Calculated properties

orthorhombic K3AuSn4 [Pmmn, orthorhombic] was studied in HSE, where its calculated band gap equals 0.80 eV.

Within HSE, monoclinic NaLi4AuO4 [C2/m, monoclinic] is found to have a calculated band gap of 3.74 eV.

monoclinic Th(SeO3)2 [C2/m, monoclinic] was studied in HSE, where its calculated band gap equals 6.14 eV.

Experiment gives Sr2CeIrO6 (P21/c) a band gap of 0.3 eV (activation fit to high-temperature resistivity). monoclinic Sr2CeIrO6 [P21/c, monoclinic] was studied in GGA-PBE, where its calculated band gap equals 0.00 eV.

Within GGA-PBE, NaY2FeO6 [P21/c] is found to have a calculated band gap of 1.03 eV.

Within HSE, tetragonal Li2BeGeO4 [I-4, tetragonal] is found to have a calculated band gap of 6.53 eV.

Within r²SCAN+rVV10, monoclinic RbBa2LaTe4 [P21/m, monoclinic] is found to have a calculated band gap of 1.11 eV.

rhombohedral BaGeF6 [R-3m, rhombohedral] was studied in HSE, where its calculated band gap equals 8.63 eV.

Within optB86b-vdW, tetragonal BaIrSi [P4/nmm, tetragonal] is found to have a calculated band gap of 0.00 eV.

orthorhombic Cr2H3(NH2)3 [Cmm2, orthorhombic] was studied in r²SCAN+rVV10, where its calculated band gap equals 2.57 eV.

Within r²SCAN, orthorhombic Te2SO7 [Pmn21, orthorhombic] is found to have a calculated band gap of 3.60 eV.

Na2SiN2 [Ibam] was studied in r²SCAN+rVV10, where its calculated band gap equals 2.89 eV.

monoclinic KLi(OH)2·H2O [Cc, monoclinic] was studied in HSE, where its calculated band gap equals 6.23 eV.

Within r²SCAN+rVV10, BeP2O4F4 [I-4] is found to have a calculated band gap of 7.45 eV.

Ag2Sr9As2S7 [R-3m] was studied in GGA-PBE, where its calculated band gap equals 0.00 eV.

NaTaCl6 [P-31c] was studied in HSE, where its calculated band gap equals 4.01 eV.

elpasolite Cs2KAlF6 [Fm-3m] was studied in HSE, where its calculated band gap equals 9.20 eV.

hexagonal KVCl3 [P63/mmc, hexagonal] was studied in r²SCAN, where its calculated band gap equals 2.58 eV.

Within HSE, Zn2GaSbN4 [Pc] is found to have a calculated band gap of 2.05 eV.

monoclinic Cu3Au2O6 [C2, monoclinic] was studied in HSE, where its calculated band gap equals 1.69 eV.

cubic KCaBi [F-43m, cubic] was studied in HSEsol, where its calculated band gap equals 1.42 eV.

In the lab, Zn2NBr (Pna21) shows a band gap of 3.28 eV. orthorhombic Zn2NBr [Pna21, orthorhombic] was studied in HSE, where its calculated band gap equals 3.38 eV.

tetragonal Na2LiVO4 [I-42m, tetragonal] was studied in r²SCAN+D3, where its calculated band gap equals 4.16 eV.

monoclinic Bi2Si2O7 [P21/c, monoclinic] was studied in DD-r²SCANH with spin-orbit coupling, where its calculated band gap equals 4.53 eV.

Within an optimally tuned hybrid, HBO2 [P212121] is found to have a calculated band gap of 10.83 eV.

tetragonal La2Ni3As4 [P-4m2, tetragonal] was studied in HSE, where its calculated band gap equals 0.00 eV.

Within r²SCAN, rhombohedral ZrSnF6 [R-3, rhombohedral] is found to have a calculated band gap of 4.67 eV.

Within r²SCAN, orthorhombic GdO(OH) [Pnma, orthorhombic] is found to have a calculated band gap of 4.54 eV.

triclinic LiHSO4 [P1, triclinic] was studied in GW (G0W0 from r²SCAN), where its calculated band gap equals 10.03 eV.

monoclinic BiHfO3Br [C2/m, monoclinic] was studied in r²SCANh, where its calculated band gap equals 3.98 eV.

Within r²SCAN+U, rhombohedral TlMnO3 [R-3, rhombohedral] is found to have a calculated band gap of 0.00 eV.

Within GGA-PBE, tetragonal YMnO4 [I41/amd, tetragonal] is found to have a calculated band gap of 0.88 eV.